RuPt6Ni [P4/mmm] was studied in HISS, where its N(E) within ~0.2 eV of EF equals 0.324 states/eV per atom, its degree of spin polarisation around EF equals -17.05 % and its highest spin moment of any atom equals 2.782 Bohr magnetons.
Within r2SCAN+D3(BJ)-ATM, VGe2 [P6222] is found to have a N(E) within ~0.2 eV of EF of 0.590 states/eV per atom and an energy relative to the MoSi₂-type phase of -48.29 meV per atom.
Within WC, Co₂HfSi₂ [I4/mmm, No. 139] (remark: doubtful: the average over energy may be far from the value at the Fermi level itself, and can even change the other way) is found to have a N(E) within ~0.2 eV of EF of 0.513 states/eV per atom.
Ir₂Pd₂SbAs [P4mm, No. 99] was studied in v2-sregTM, where its N(E) within ~0.2 eV of EF equals 0.153 states/eV per atom.
Within WC, Sc₃CuO [Cmcm, No. 63] (uniaxial [100] strain of +2%) is found to have a N(E) within ~0.2 eV of EF of 0.893 states/eV per atom.
Within DFT-LDA, TiMnTe₄ [C2/m, No. 12] (at 8 GPa) is found to have a N(E) within ~0.2 eV of EF of 0.655 states/eV per atom, a degree of spin polarisation around EF of -8.55 % and a highest spin moment of any atom of 2.582 Bohr magnetons.
bcc Ag (at 2.5 GPa) was studied in DFT (PBEsol), where its N(E) within ~0.2 eV of EF equals 0.275 states/eV per atom and its average electron speed at the Fermi level equals 13.85 10⁵ m/s.
Within WC, InB₃N₃P [Amm2, No. 38] is found to have a N(E) within ~0.2 eV of EF of 0.324 states/eV per atom.
NiTaMo4 [Cmmm] was studied in DFT (r2SCAN), where its N(E) within ~0.2 eV of EF equals 1.054 states/eV per atom.
Within vdW-DF-C09, Sr₂Pt₃LiSb₄ [P4̄m2, No. 115] is found to have a N(E) within ~0.2 eV of EF of 0.362 states/eV per atom.
RhPt₅ [P4/mmm, No. 123] ((001)-plane biaxial strain: +4.5%, cell clamped out of plane) was studied in DFT (r2SCAN), where its N(E) within ~0.2 eV of EF equals 1.984 states/eV per atom and its mean in-plane stress σ∥ (positive = tensile) equals 19.85 GPa.
D019 Fe₃Ga (-3% biaxial strain parallel to (0001)) was studied in TM, where its N(E) within ~0.2 eV of EF equals 0.755 states/eV per atom, its degree of spin polarisation around EF equals 9.24 % and its highest spin moment of any atom equals 2.145 Bohr magnetons. Measurements on unstrained Fe3Ga (Fm-3m) find an ordered moment of 1.7 μB (for Fe).
PdPtNiTe₆ [P312, No. 149] was studied in MS-B86bl, where its N(E) within ~0.2 eV of EF equals 0.444 states/eV per atom.
Within DFT (r2SCAN), CuSbAs₂ [I4̄2d, No. 122] (+1.5% biaxial strain parallel to (001)) is found to have a N(E) within ~0.2 eV of EF of 0.101 states/eV per atom, a strain energy of 2.972 meV per atom and a mean in-plane stress σ∥ (positive = tensile) of 1.330 GPa.
Within DFT-LDA, WSnS₂Se₂ [P3m1, No. 156] is found to have a N(E) within ~0.2 eV of EF of 0.249 states/eV per atom.
Within DFT (r2SCAN), Ta₂MoSe₄Te₂ [P3m1, No. 156] is found to have a N(E) within ~0.2 eV of EF of 0.637 states/eV per atom.
LiMgPtBi [F-43m] (on the lattice of LiMgPtSb) was studied in LAK, where its N(E) within ~0.2 eV of EF equals 0.136 states/eV per atom.
Within DFT (r2SCAN), MgZnGa [P63/mmc] is found to have a N(E) within ~0.2 eV of EF of 0.296 states/eV per atom.
SrPt₂AlGe [P4/nmm, No. 129] was studied in HSE12s+SOC, where its N(E) within ~0.2 eV of EF equals 0.488 states/eV per atom.
Mg₆CuGa [Amm2, No. 38] was studied in DFT-LDA (remark: doubtful: the k-mesh, or the interpolation on it, may be too coarse), where its N(E) within ~0.2 eV of EF equals 0.285 states/eV per atom.
Hf₄MgC₂As [P6̄m2, No. 187] (uniaxial [0001] strain of +0.8%) was studied in DFT-LDA, where its N(E) within ~0.2 eV of EF equals 0.623 states/eV per atom.
Within PBEsol+SOC, Mo₂Ag₂CoAl₃ [P4mm, No. 99] is found to have a N(E) within ~0.2 eV of EF of 0.689 states/eV per atom, a highest spin moment of any atom of 1.456 Bohr magnetons and a largest magnitude of the atomic orbital moment μL of 0.082 Bohr magnetons.
TaPt₂Pd [Pmmn, No. 59] was studied in hybrid DFT (HSE06), where its N(E) within ~0.2 eV of EF equals 0.299 states/eV per atom.
Within DFT (PBEsol), Ca₂TaCo₄Si₃ [P4̄m2, No. 115] is found to have a N(E) within ~0.2 eV of EF of 0.701 states/eV per atom, a polycrystalline shear modulus in the Voigt-Reuss-Hill approximation of 59.52 GPa, a VRH Young's modulus of 155.5 GPa, an elastic modulus C11 of 196.2 GPa, an elastic modulus C12 of 117.4 GPa and an elastic modulus C13 of 98.37 GPa.
Within BEEF-vdW, CoAu5In2Bi2 [P3m1] (remark: doubtful) is found to have a N(E) within ~0.2 eV of EF of 0.501 states/eV per atom.
HfTaW2C4 [C2/m] (+1.6% biaxial strain in the (001) plane) was studied in DFT (r2SCAN), where its N(E) within ~0.2 eV of EF equals 0.220 states/eV per atom, its strain energy equals 12.29 meV per atom and its mean in-plane stress σ∥ (positive = tensile) equals 11.03 GPa.
Mo3B4 [Immm] was studied in hybrid DFT (HSE06), where its N(E) within ~0.2 eV of EF equals 0.352 states/eV per atom, its polycrystalline shear modulus in the Voigt-Reuss-Hill approximation equals 204.4 GPa, its VRH Young's modulus equals 509.9 GPa, its polycrystalline Poisson's ratio ν (Hill average) equals 0.247, its polycrystalline longitudinal sound velocity equals 8.567 km/s and its vt (polycrystal) equals 4.963 km/s.
Within DFT (r2SCAN), V₄C₂SnPb [P6̄m2, No. 187] (remark: doubtful: the average over energy may be far from the value at the Fermi level itself, and can even change the other way) is found to have a N(E) within ~0.2 eV of EF of 0.597 states/eV per atom.
Tl₄Se₅Te [I4/m, No. 87] was studied in DFT-LDA, where its N(E) within ~0.2 eV of EF equals 0.547 states/eV per atom.
Mn₂FeIr₂CoGa₂ [P4̄m2, No. 115] was studied in DFT (PBEsol), where its N(E) within ~0.2 eV of EF equals 0.731 states/eV per atom, its degree of spin polarisation around EF equals 90.23 %, its polycrystalline shear modulus in the Voigt-Reuss-Hill approximation equals 83.62 GPa, its VRH Young's modulus equals 224.0 GPa, its elastic modulus C11 equals 390.1 GPa and its elastic modulus C12 equals 97.63 GPa.
Sc6RuTe2 [P-62m] (-0.75% uniaxial strain along [1-100]) was studied in DFT (PBEsol) (remark: doubtful: the cells may differ in a second way, such as a distortion that only some of them made, so their differences needn't come from the stated change), where its N(E) within ~0.2 eV of EF equals 1.020 states/eV per atom.
Pt₅InGe [P4/mmm, No. 123] was studied in DFT-LDA, where its N(E) within ~0.2 eV of EF equals 0.466 states/eV per atom, its polycrystalline shear modulus in the Voigt-Reuss-Hill approximation equals 74.70 GPa, its VRH Young's modulus equals 202.8 GPa, its elastic modulus C11 equals 308.9 GPa, its elastic modulus C12 equals 214.6 GPa and its elastic modulus C13 equals 193.1 GPa.